Computed values

Calculations on Ti$_{3}$MoN$_{2}$ (No. 44) (-1.5% uniaxial strain along [010]) with PBEsol yield an electronic density of states near the Fermi level (within about 0.2 eV) of 0.671 states/eV per atom, a total energy per atom referenced to zero strain of 2.833 meV per atom and an applied uniaxial stress (σ > 0 for tension) of -4.917 GPa.
Calculations on Fe$_{5}$Cu$_{3}$ (No. 139) with MACE-MPA-0 (machine-learned potential) yield a lowest q = 0 optical phonon frequency ν$_{opt}$ (minus sign if imaginary) of 115.4 cm⁻¹.
Calculations on Os$_{2}$N$_{3}$F$_{3}$ (No. 5) with r2SCAN+rVV10 yield an electronic density of states near the Fermi level (within about 0.2 eV) of 0.269 states/eV per atom.
Calculations on Ca$_{2}$Mg$_{4}$AsBi$_{3}$ (No. 8) (+2.4% uniaxial strain along [001], other dimensions held) with PBE yield a mean distance to the closest neighbouring atom of 2.929 Å, a minimum distance from As to its nearest neighbors of 2.755 Å and a maximum first-shell bond length around arsenic of 2.801 Å.
With PBE, we obtain for beta-NiAl (+0.8% biaxial strain in the (111) plane) an electronic density of states near the Fermi level (within about 0.2 eV) of 0.421 states/eV per atom, a Fermi-surface average of v$_{F}$ of 7.240 10⁵ m/s, a total energy per atom referenced to zero strain of 1.715 meV per atom and an average in-plane normal stress (+ tensile, − compressive) of 2.757 GPa.
With PET-MAD-S 1.6 (machine-learned potential), we obtain for ScGaAl$_{2}$N$_{4}$ (No. 8) a mean atomic volume of 11.6 Å³ per atom.
Calculations on RbTlBi2O4 (C2) (-2% uniaxial strain along [100]) with PBE yield a unit-cell parameter a of 7.662 Å, a mass per unit volume of 6.798 g/cm3, a mean distance to the closest neighbouring atom of 2.270 Å, a minimum distance from O to its nearest neighbors of 2.107 Å, a maximum first-shell bond length around oxygen of 2.312 Å and an average lateral strain of 1.003 %.
With SevenNet-0 (machine-learned potential), we obtain for Hf$_{2}$ZrTaO$_{8}$ (No. 25) a mean atomic volume of 11.2 Å³ per atom.
Calculations on In$_{6}$PAs$_{5}$ (No. 6) (+3% shear strain between [001] and [100]) with PBE+D4 yield a total energy per atom referenced to zero strain of 1.720 meV per atom and a shear component of the stress tensor of 0.654 GPa.
With LAK, we obtain for HfTiGe2 (Cmmm) (+2.25% biaxial strain in the (100) plane) an electronic density of states near the Fermi level (within about 0.2 eV) of 0.421 states/eV per atom.
With PBEsol, we obtain for Cu2CdSnO4 (C2/m) (-0.75% biaxial strain in the (001) plane) a total energy per atom referenced to zero strain of 1.188 meV per atom and an average in-plane normal stress (+ tensile, − compressive) of -1.672 GPa.
With PBE, we obtain for Cs$_{2}$Ni$_{2}$Cl$_{3}$I$_{3}$ (No. 8) (+1% uniaxial strain along [001]) a maximum site-projected spin moment of 1.365 μB, a total energy per atom referenced to zero strain of 0.288 meV per atom and an applied uniaxial stress (σ > 0 for tension) of 0.311 GPa.
Calculations on Cd5SSe4 (R3m) (+2% biaxial strain in the (001) plane) with PBEsol yield a unit-cell parameter a of 4.354 Å, a unit-cell parameter c of 51.39 Å, a mass per unit volume of 5.373 g/cm3, a mean distance to the closest neighbouring atom of 2.617 Å, a minimum distance from S to its nearest neighbors of 2.535 Å and a maximum first-shell bond length around sulfur of 2.602 Å.
Calculations on Ti$_{4}$MoAl$_{3}$ (No. 8) (-3% biaxial strain in the (100) plane, other dimensions held) with EAM (force field) (remark: doubtful) yield a total energy per atom referenced to zero strain of 23.91 meV per atom and an average in-plane normal stress (+ tensile, − compressive) of -7.792 GPa.
With PBE, we obtain for Sr$_{2}$PbTiO$_{6}$ (No. 99) a hole effective mass (harmonic mean over directions) of 1.477 m0.
With PBEsol, we obtain for a 2D form of HfSn$_{2}$SSe$_{5}$ an ionization potential (IP) of 5.88 eV.
With rev-vdW-DF2, we obtain for Ti$_{2}$NbS$_{2}$Se$_{4}$ (No. 156) an electronic density of states near the Fermi level (within about 0.2 eV) of 0.420 states/eV per atom.
Calculations on CsCl-type TaRu with PBEsol yield a unit-cell parameter a of 3.140 Å, a mass per unit volume of 15.13 g/cm3 and a mean distance to the closest neighbouring atom of 2.719 Å. In experiments on TaRu (Pm-3m), a = 3.187 Å (diffraction). In experiments on TaRu (L1_0, P4/mmm), the density is 14.83 g/cm³.
With PET-OMat-S (machine-learned potential), we obtain for V$_{2}$TaNbO$_{8}$ (No. 44) (remark: without LO-TO splitting) a top zone-centre optical mode of 802 cm⁻¹.
Calculations on a 2D form of TaS$_{2}$ with PBEsol (remark: without LO-TO splitting) yield a top zone-centre optical mode of 375 cm⁻¹.
Calculations on MgZnO$_{2}$ (No. 12) with mBJ yield a theoretical direct band gap of 4.078 eV. Experiment gives MgZnO2 (alloy, P63mc) a band gap of 4.5 eV (film).
Calculations on Ag$_{2}$CoAl (No. 225) with r2SCAN+rVV10 yield a magnetization M of 0.41 μ_B/atom.
Calculations on Hf4Al2CN (P-3m1) with PBE yield a mean atomic volume of 16.1 Å³ per atom.
With PBE, we obtain for HfSnSi$_{2}$O$_{8}$ (No. 119) a m$_{e}$* of 0.42 m0.